Crystal & Space group & Case & Method & Remark & Result & experiment \\
\hline
Pd4SiGe3 & Pm & 10 GPa & r²SCAN & - & cell volume per atom 14.9 Å3/atom & - \\
SZO & Imma & [010], [001] shear strain component = +3.6% & HSE06@PBE & - & calculated minimum direct band gap 5.612 eV & - \\
Co2Si & Pnma & spins ferromagnetic & r²SCAN & - & magnetic moment 0.51 μB/atom & - \\
Bi2Au3PS6 & P-3m1 & - & PBE & - & cell volume per atom 20.4 Å3/atom & - \\
KLaZr2O6 & P4/mmm & - & CHGNet 0.3.0 (machine-learned potential) & - & cell volume per atom 14.6 Å3/atom & - \\
Zn8S7Se & P3m1 & (0001)-plane biaxial strain: -0.75% & PBE & - & perpendicular strain ε_⊥ along the (0001) normal 0.453 % & - \\
potassium chromium trifluoride & Pm-3m & 2 GPa & PBEsol & - & cell length a 4.090 Å; mass density 3.594 g/cm^3; mean distance to the closest neighbouring atom 2.214 Å; d_min(F–first shell) 2.045 Å; largest F–ligand distance in the first coordination shell 2.045 Å; ΔV/V_0 -2.402 % & - \\
Bi2K & Fd-3m & (001)-plane biaxial strain: +1.2% & revPBE & doubtful & DOS within ~0.2 eV of E_F 0.611 states/eV per atom & - \\
MoSTe & - & isolated sheet & revPBE+SOC & - & calculated minimum direct band gap 1.270 eV & - \\
AuNiZn2 & Fm-3m & - & MACE-MPA-0 (machine-learned potential) & doubtful: the cell is unstable against strain in DFT & elastic tensor component C11 122.3 GPa; elastic tensor component C12 137.1 GPa; elastic tensor component C44 63.91 GPa & - \\
Zn2Hg3CdS6 & P3m1 & - & HSE06 & - & calculated minimum direct band gap 1.226 eV & - \\
ScGaP2O8 & P-4 & +2% biaxial strain in the (001) plane, other dimensions held & HSEsol & - & calculated minimum direct band gap 6.742 eV & - \\
strontium stannate & Imma & - & PBE & - & cell length a 5.792 Å; unit cell dimension b 8.160 Å; unit cell dimension c 5.837 Å; mass density 6.123 g/cm^3; mean distance to the closest neighbouring atom 2.173 Å; shortest interatomic distance involving Sn 2.088 Å & SrSnO3 (perovskite, Pnma): density 6.434 g/cm³ (from unit-cell volume) \\
TaVC2 & R-3m & ε_[0001] = +2.25%, uniaxial & PBE & - & cell volume per atom 10.3 Å3/atom & - \\
Fe2SbPSe6 & - & isolated sheet, using the Mn2SbPSe6 cell parameters & r²SCAN & - & largest on-site spin moment 1.197 μB & - \\
Cd2Pb3Se2Te3 & Cm & - & r²SCAN & - & average distance from the Pb site to its 4 nearest neighbors 3.105 Å & - \\
Si2GeSn & P-4m2 & - & HSE06@PBE & - & calculated minimum direct band gap 0.804 eV & - \\
FeSrCO2 & P4/mmm & ferromagnetic (100) planes stacked antiferromagnetically & MS2 & - & magnetic moment 0.00 μB/atom & - \\
Zn2CdMgSe4 & Amm2 & - & PBE & - & electron effective mass m* 0.13 m_e & - \\
FeNi & Pm-3m & 5 GPa & PBE & - & magnetic moment 1.74 μB/atom & FeNi (alloy, Fm-3m) at ambient pressure: saturation moment per atom 1.64 μB (magnetic induction) \\
Mg8SSe4Te3 & P3m1 & - & PET-OMat-S (machine-learned potential) & - & cell volume per atom 29.1 Å3/atom & - \\
Nb4As2O & P-6m2 & on the lattice of Nb4P2O & MS2 & - & DOS within ~0.2 eV of E_F 0.388 states/eV per atom & - \\
AlTi6SiC4 & P-6m2 & (0001)-plane biaxial strain: +3% & PBE & - & energy relative to the unstrained structure 25.59 meV per atom; ⟨σ_∥⟩ (tension positive) 10.66 GPa & - \\
Nb5C6 & P63/mcm & - & PET-OMat-S (machine-learned potential) & - & Hill-averaged shear modulus G_H 124.0 GPa; E_VRH 316.3 GPa; elastic tensor component C11 414.8 GPa; elastic tensor component C12 121.2 GPa; elastic tensor component C13 168.9 GPa; elastic tensor component C33 369.2 GPa & - \\